AlBNP (P3m1), Si_B center, sublattice concentration 1/9 by PBEsol (remark: doubtful) → total magnetic moment per cell 0.159 μ_B, maximum spin magnetic moment on a single atom 0.004 μ_B
YRe₄Si₂ (P4₂/mnm) by r2SCAN+D3(BJ) → density of states within about 0.4 eV of the Fermi energy 0.449 states/eV per atom
CuCd₂GaS₄ (I4̄2m) by PBEsol → electron effective mass 0.10 m_0
Tl₂TiCl₂Br₄ (C2/m), (110) slab, t_film = 11.5 Å by HISS+SOC → calculated minimum vertical band gap 3.288 eV
ZrTiTa₂N₄ (Pmm2), Pb_Ti center, sublattice concentration 1/4 by optB88-vdW → density of states within about 0.4 eV of the Fermi energy 0.368 states/eV per atom
BaSe₂O₅ (C2/c), sheet, 1-layer by PBEsol+D3 → ionization potential (IP) 6.18 eV
Cs₂LuAgBr₆ (Fm3̄m), Oᵢ⁰ center, 30-atom cell, chemical potentials of the pure elements by PBEsol → energy of formation 0.11 eV
Mg₂Ir₂Al (Immm), (010) slab, t_film = 11.1 Å by PBEsol → workfunction 3.98 eV
scheelite-type SrMoO₄ (I4₁/a) by PBEsol → lattice parameter a 5.382 angstrom, length of lattice vector c 11.90 angstrom; vs measured: a = 5.383 Å (powder X-ray diffraction)
orthorhombic ZnSiN₂ (Pna2₁), Fe_Si center, x_Fe = 25% by PBEsol → total magnetic moment per cell 4 μ_B, maximum spin magnetic moment on a single atom 2.912 μ_B
baryte-type CsMnO₄, (001) slab, t_film = 4.0 Å by r2SCAN+rVV10 → calculated E_gap 2.46 eV
K₂CdSn (Cmcm), As_Sn center, sublattice concentration 1/8 by HSE06 → total magnetic moment per cell 1 μ_B, maximum spin magnetic moment on a single atom 0.027 μ_B
BaNiGe₂ (R3̄m) by r2SCAN → density of states within about 0.2 eV of the Fermi energy 0.398 states/eV per atom, mean Fermi velocity ⟨vF⟩ 5.538 10⁵ m/s
K3V5O14 (P31m) by GW (G₀W₀@HSE06) → calculated width of the largest electronic gap close to EF 4.544 eV, calculated occupied-unoccupied gap 4.544 eV
AuAgCu2 (Pmmm) by r2SCAN+SOC → enthalpy of formation 0.01 eV atom⁻¹
LaRuSbO₆ (P312), (112̄0) slab, t_film = 7.9 Å by r2SCAN → maximum spin magnetic moment on a single atom 1.274 μ_B
K₂Mo₃As₃ (P6̄m2), P_As center (site 1 of 2), sublattice concentration 1/12 by LDA (remark: doubtful: it includes the strain energy of another functional's geometry) → ΔE_sub -0.19 eV
MgYPd₄Sn₂ (R3̄m), (101̄0) slab, t_film = 4.0 Å by r2SCAN+SOC (remark: doubtful: it includes the strain energy of another functional's geometry) → surface energy γ 1.18 J m-2
Hf3N2O3 (Cm), Se substituting for N (site 1 of 4), 1 in 8 by vdW-DF2 → calculated width of the largest electronic gap close to EF 0.998 eV, calculated occupied-unoccupied gap 0.419 eV
Ti₄Co₇Ge₆ (Im3̄m), Ni_Ti center, x_Ni = 25% by r2SCAN-L → density of states within about 0.4 eV of the Fermi energy 0.613 states/eV per atom
Sn₄SiGe₅ (Cm), Va_Sn⁰ center (site 3 of 4), 30-atom simulation cell by LDA → density of states within about 0.4 eV of the Fermi energy 0.217 states/eV per atom
SiGe (P6̄m2), (0001) slab, hydrogen-terminated film, 6.4 Å thick by HSE06@PBE → ionization potential (IP) 4.89 eV
AgRh5Co6Al4 (Cm) by HSE06 (remark: doubtful: it includes the strain energy of another functional's geometry) → enthalpy of formation -0.55 eV atom⁻¹
FrRb₂Br₃ (P3̄m1), (101̄0) slab, t_film = 12.8 Å by PBEsol → ionization potential (IP) 4.85 eV